Simulation summary

formula & symmetry & case & experiment & method & remark & result \\
\hline
monoclinic ordered WSe$_{0.5}$Te$_{1.5}$ & Pm & nanosheet, 4 layers & - & r²SCAN+rVV10 & doubtful & work function 4.49 eV \\
cubic ScHfAl$_4$ & F-43m & neutral hafnium vacancy defect, 48-atom cell, from the pure elements & - & r²SCAN+SOC & doubtful: it includes the strain energy of another functional's geometry & defect formation energy 2.60 eV \\
tetragonal V$_3$P & I-4 & neutral interstitial hydrogen atom, 32-atom cell & - & HSEsol & - & density of states within about 0.4 eV of the Fermi level 0.483 states/eV per atom \\
triclinic Be$_2$GeSiAs$_3$P & P1 & - & - & PBEsol & - & bulk modulus 83 GPa \\
monoclinic Tl$_2$PbZrS$_4$ & C2/c & neutral zirconium on the lead site, 32-atom cell, from the pure elements & - & r²SCAN+rVV10 & doubtful: it includes the strain energy of another functional's geometry & defect formation energy -1.09 eV \\
La2Cu2O5 & Pbam & - & volume = 12.44 Å³/atom (10 K, diffraction) & r²SCAN+D3(BJ) & - & volume 12.2 Å³/atom \\
HfSe$_2$ & - & nanosheet & - & HSE06 & - & computed widest gap near the Fermi level 1.396 eV; computed gap between filled and empty levels 1.396 eV \\
orthorhombic Cr$_5$Co & Cmmm & - & - & r²SCAN & doubtful & density of states within about 0.2 eV of the Fermi level 0.524 states/eV per atom; spin polarisation near the Fermi level 66.08 %; largest spin moment on one atom 2.074 μB \\
thortveitite (Sc$_2$Si$_2$O$_7$) & C2/m & strontium substituting for scandium, 1 in 6 & - & r²SCAN & - & substitution energy 4.06 eV \\
CuSbS2 & P-1 & Ni substituting for Cu (2-fold site), 1 in 8 & - & MGGAC & - & net spin moment of the cell 1.024 μB; largest spin moment on one atom 0.875 μB \\
PbCdSe2 & P63mc & - & - & r²SCAN & - & volume 30.6 Å³/atom \\
monoclinic Sb$_2$TeSe$_4$ & C2/m & - & - & rev-vdW-DF2 & - & density 5.115 g/cm³; β of the conventional cell 101.6 °; mean distance from Te to its 2 nearest neighbours 2.841 Å \\
Zr2Ni7 & C2/m & (001) surface, 17.9 Å film & - & EAM (force field) & - & surface energy 2.02 J/m2 \\
(11-20) hexagonal V$_4$ZnC$_2$S surface & P-6m2 & 4.5 Å film & - & PBEsol & - & work function 4.27 eV \\
orthorhombic ordered CdTe$_{0.5}$Se$_{0.5}$ & Pmc2$_1$ & - & - & r²SCAN & - & volume 32.0 Å³/atom \\
(11-20) hexagonal BaZnSi surface & P6$_3$/mmc & 6.4 Å film & - & BEEF-vdW & - & work function 3.40 eV \\
La2Cd3Ga2 & C2/m & - & - & HSE06 & - & density of states within about 0.4 eV of the Fermi level 0.492 states/eV per atom \\
tetragonal PtNi$_2$Cu$_3$Al$_6$ & P4mm & cobalt substituting for nickel (site 1 of 2), 1 in 8 & - & r²SCAN & - & lattice constant a 2.907 Å; lattice constant c 18.13 Å; mean distance from the doped site to its 14 nearest neighbours 2.647 Å; change in volume per atom 0.117 % \\
NbRhAl2 & Cmmm & - & - & PET-OMat-S (machine-learned potential) & - & shear modulus (Hill average) 80.31 GPa; Young's modulus (Hill average) 206.5 GPa; elastic constant C11 286.3 GPa; elastic constant C12 78.11 GPa; elastic constant C13 126.8 GPa; elastic constant C33 213.5 GPa \\
Pb2RuBiO6 & P21/c & (001) surface, 4.2 Å film & - & HSE06 & not the ground state & computed band gap 0.79 eV \\
(110) orthorhombic Ni$_2$AgCu$_5$ surface & Pmm2 & 4.2 Å film & - & r²SCAN & - & work function 4.91 eV \\
UCo4B & P6/mmm & Hf substituting for U (18-fold site), 1 in 6 & - & r²SCAN & doubtful & density of states within about 0.4 eV of the Fermi level 0.933 states/eV per atom; spin polarisation near the Fermi level -56.40 %; net spin moment of the cell 10.28 μB; largest spin moment on one atom 2.181 μB \\
rhombohedral Ga$_3$Al$_2$P$_3$Sb$_2$ & R3m & selenium substituting for antimony (next to 4 Ga), 1 in 8 & - & HSE06 & doubtful: it includes the strain energy of another functional's geometry & substitution energy -0.11 eV \\
tetragonal RhPt$_4$Al$_5$ & P4/m & neutral aluminum vacancy defect (8-fold site), 30-atom cell & - & r²SCAN+SOC & - & density of states within about 0.4 eV of the Fermi level 0.409 states/eV per atom \\
Au5Ag3In6Sn2 & Pmm2 & neutral Sn vacancy (next to 1 Ag and 6 Au), 32-atom cell & - & OFR2 & doubtful & density of states within about 0.4 eV of the Fermi level 0.361 states/eV per atom \\
(110) tetragonal ScHfCu surface & I4mm & 11.1 Å film & - & r²SCAN & - & density of states within about 0.2 eV of the Fermi level 1.012 states/eV per atom \\
monoclinic NiPt$_3$Si$_4$ & Pm & - & - & r²SCAN & - & mean distance from Ni to its 10 nearest neighbours 2.581 Å; mean distance from Pt to its 10 nearest neighbours 2.647 Å \\
monoclinic Sr$_2$AuBiO$_6$ & C2/m & neutral gold vacancy defect, 50-atom cell & - & TASK & - & net spin moment of the cell 3 μB; largest spin moment on one atom 0.596 μB \\
(11-20) rhombohedral BaIrRhCu surface & R3m & 4.3 Å film & - & r²SCAN & - & density of states within about 0.2 eV of the Fermi level 0.501 states/eV per atom; spin polarisation near the Fermi level -25.01 %; largest spin moment on one atom 0.653 μB \\
(100) monoclinic Mg$_7$In$_2$Ga$_2$ surface & C2/m & 10.3 Å film & - & rMS-RPBEl & doubtful: it includes the strain energy of another functional's geometry & surface energy 0.72 J/m2 \\
rhombohedral ordered Zr$_{0.375}$Ti$_{0.625}$N & R-3m & - & - & LDA & - & density of states within about 0.4 eV of the Fermi level 0.397 states/eV per atom \\
(10-11) hexagonal FeGe surface & - & 7.7 Å film & - & HSE12s & - & density of states within about 0.2 eV of the Fermi level 0.281 states/eV per atom; spin polarisation near the Fermi level -14.77 %; largest spin moment on one atom 3.044 μB \\